At the GGA-PBE level, ordered In1.5Al0.5O3 (R32, rhombohedral) (ordered R3 structure with 38% unlike-atom pairs) shows a mass per unit volume of 6.446 g/cm^3, a nearest-neighbor distance averaged over all atoms of 2.033 Å, a lattice parameter along the a axis of 5.393 Å and a lattice parameter c of 28.69 Å.
According to CHGNet 0.3.0 (machine-learned potential), GaAl4P3As2 (Imm2, orthorhombic) has a V/N of 21.8 Å³ per atom.
At the GGA-PBE level, Zn2GaAl3O8 (Cm) (remark: doubtful) shows a harmonic average of the effective mass of holes over crystal directions of 1.853 m0.
According to PBE0@PBE, WO3 (P-42_1m, tetragonal) has a theoretical Eg^dir of 3.385 eV. When WO3 (P21/c) is measured, the smallest direct gap is 3.5 eV (direct optical gap, photoelectrochemical).
At the vdW-DF-C09 level, ordered Zr0.5Ti0.5O2 (Cmmm, orthorhombic) (remark: doubtful) shows a me* of 0.89 m0.
At the SCAN level, ordered Mg0.25Zn0.75O (Pmm2, orthorhombic) ((001) biaxial strain, ε = -1.5%) shows a theoretical Eg of 1.63 eV. In experiments on Mg0.25Zn0.75O (alloy, wurtzite, P63mc), the band gap is 3.8 eV (film, 300 K, optical absorption).
According to PET-OMat-S (machine-learned potential), CePdAs (P63/mmc) has a V/N of 21.5 Å³ per atom.
At the vdW-DF2 level, MnPt3 (P4/mmm, tetragonal) (remark: not the ground state) shows a net magnetization of 0.00 Bohr magnetons per atom. In experiments on MnPt3 (Cu3Au type, Pm-3m), the saturation moment per atom is 1.01 μB (0 K, ordered state).